First-principles data

LuFeO3 (P63cm) by r2SCAN+U -> mean atomic volume 12.0 Å³/atom [lab value: LuFeO3 (Pnma): volume 10.94 Å³/atom (diffraction)]
Ir2VGa (I4/mmm) by r2SCAN with spin–orbit coupling -> m_orb(V) for M ∥ c 0.047 μB, m_orb(V) for M ∥ a 0.010 μB
GdPtSn (P-62m) by r2SCAN -> 11 component of the elastic stiffness tensor in Voigt notation 192 GPa, 12 component of the elastic stiffness tensor in Voigt notation 71.8 GPa, 13 component of the elastic stiffness tensor in Voigt notation 87.5 GPa, 33 component of the elastic stiffness tensor in Voigt notation 164 GPa, 44 component of the elastic stiffness tensor in Voigt notation 63.2 GPa
LaYSi (I4/mmm) by r2SCAN -> ε″ (interband, 3 eV) 11, ε″ (interband, 5 eV) 8.9
PrCuSi (P63/mmc) by r2SCAN -> wavelength at the reflectance minimum 490 nm, reflectance at the dip 28 %
Nb2MoRu5B2 (P4/mbm) by r2SCAN -> electronic DOS at the Fermi energy 0.28 per eV per atom
Ce2O2(CN2) (P63/mmc) by r2SCAN -> magnetic moment per atom 0.00 Bohr magnetons per atom
SrMgIrO6 (P312) by r2SCAN -> width of the hyperbolic frequency range 0.17 eV, average imaginary part of the interband relative permittivity (800–2500 nm) 3.3
Ta2BC (Cmcm) by r2SCAN -> heat of formation -0.74 eV atom⁻¹
Co3Pd (I4/mmm) by r2SCAN -> mean atomic volume 12.0 Å³/atom
Ca2GaSbO6 (P21/c) by r2SCAN -> Pugh's ductility index (B/G) 1.93, speed of sound (longitudinal) 7.44 km/s, transverse sound velocity 4.12 km/s, average acoustic velocity 4.59 km/s, Debye temperature T_D 606 K, minimum phonon thermal conductivity 1.7 W/m·K
ReHCl6 (P-1) by r2SCAN+rVV10 -> effective hole mass along a direction 17 degrees from the crystallographic b axis 4.5 m_0, hole effective mass at 20° from the a axis 5.8 m_0, hole mass 16° off the ab-plane normal 13 m_0